Simulation summary

- ZnS (zinc(II) sulfide) [Cm], P$_{S}$ (site 1 of 5), substitution level 1/15: TPSS calculated widest band gap in the vicinity of the Fermi level 2.121 eV, calculated energy gap between occupied and unoccupied states 0.000 eV; vs measured: undoped ZnS (F-43m): band gap 3.7 eV (295 K, optical transmission)
- ordered W$_{0.5}$Mo$_{0.5}$S$_2$ [Pmma], Cu$_{i}^{0}$, supercell size: 24 atoms: rev-vdW-DF2 calculated widest band gap in the vicinity of the Fermi level 0.564 eV, calculated energy gap between occupied and unoccupied states 0.000 eV; vs measured: undoped W0.5Mo0.5S2 (alloy, P63/mmc): band gap 1.4 eV (photoluminescence at ambient conditions)
- MnZnTe$_2$ (manganese zinc telluride) [R3m], V$_{Te}^{0}$ (next to 3 Mn and 1 Zn), supercell size: 28 atoms: HSEsol (remark: not the ground state; doubtful: the step to a band edge, which was taken from another method's bands, may not hold here) calculated widest band gap in the vicinity of the Fermi level 1.802 eV, calculated energy gap between occupied and unoccupied states 1.802 eV; vs measured: undoped MnZnTe2 (alloy, F-43m): optical gap 2.0 eV (UV-vis-NIR absorption edge)
- beta-trisilicon tetranitride, Al$_{Si}$, 16.7% Al doping: mBJ calculated widest band gap in the vicinity of the Fermi level 4.769 eV, calculated energy gap between occupied and unoccupied states 0.000 eV; vs measured: undoped Si3N4 (amorphous): band gap 5.0 eV (approximate value)
- ScCu$_2$InO$_4$ (scandium copper indium oxide) [P$\bar{3}$m1], Sc$_{Cu}^{0}$, (0001)-oriented, in-plane biaxial strain of -1%, supercell size 32 atoms: PBE calculated widest band gap in the vicinity of the Fermi level 0.628 eV, calculated energy gap between occupied and unoccupied states 0.432 eV
- rock-salt silver(I) chloride [Fm$\bar{3}$m], Ag$_{i}^{0}$, supercell size: 32 atoms: PBE calculated widest band gap in the vicinity of the Fermi level 0.627 eV, calculated energy gap between occupied and unoccupied states 0.000 eV; vs measured: undoped AgCl (rock-salt, Fm-3m): band gap 3.2 eV (300 K, indirect)
- Na2LiF3 [P-3m1], Mg substituting for Li, 1 in 4: PBE calculated widest band gap in the vicinity of the Fermi level 5.738 eV, calculated energy gap between occupied and unoccupied states 0.000 eV
- AlB$_5$N$_6$ [Cm], V$_{N}^{0}$ (site 1 of 6), supercell size: 36 atoms: HSE06@PBE calculated widest band gap in the vicinity of the Fermi level 1.695 eV, calculated energy gap between occupied and unoccupied states 1.198 eV, net magnetic moment of the simulation cell (spin only) 1 Bohr magnetons, max. atomic spin moment m$_s$ 0.051 Bohr magnetons
- ordered Sn$_{0.5}$Ge$_{0.25}$Si$_{0.25}$O$_2$ [Pmmm]: PBEsol+D3(BJ) calculated widest band gap in the vicinity of the Fermi level 0.820 eV, calculated energy gap between occupied and unoccupied states 0.820 eV
- ordered BiSbS$_{1.5}$Te$_{1.5}$ [Cm], Sn$_{Bi}$ (next to 6 S), substitution level 1/6: r2SCAN0 calculated widest band gap in the vicinity of the Fermi level 0.616 eV, calculated energy gap between occupied and unoccupied states 0.000 eV
- In2Ga3AlN6 [P3m1]: revPBE+D3(BJ) calculated widest band gap in the vicinity of the Fermi level 0.543 eV, calculated energy gap between occupied and unoccupied states 0.543 eV
- ordered Al$_{0.5}$In$_{0.5}$GaS$_3$ [R3], V$_{S}^{0}$ (site 2 of 2), supercell size: 30 atoms: HSEsol (remark: doubtful) calculated widest band gap in the vicinity of the Fermi level 1.776 eV, calculated energy gap between occupied and unoccupied states 1.776 eV
- Y$_3$C$_2$I [P$\bar{3}$m1], P$_{C}$, substitution level 1/8: LAK calculated widest band gap in the vicinity of the Fermi level 0.594 eV, calculated energy gap between occupied and unoccupied states 0.000 eV
- Si5GeN8 [Pm], C substituting for N (site 3 of 8), 1 in 16: revPBE+D3(BJ) calculated widest band gap in the vicinity of the Fermi level 2.543 eV, calculated energy gap between occupied and unoccupied states 0.863 eV
- Pb5S2Se3 [C2/m], Cl substituting for Se (site 2 of 2), 16.7% Cl: r²SCAN calculated widest band gap in the vicinity of the Fermi level 0.532 eV, calculated energy gap between occupied and unoccupied states 0.000 eV
- InAl3PAs3 [Cm]: HSE06@PBE calculated widest band gap in the vicinity of the Fermi level 1.610 eV, calculated energy gap between occupied and unoccupied states 1.610 eV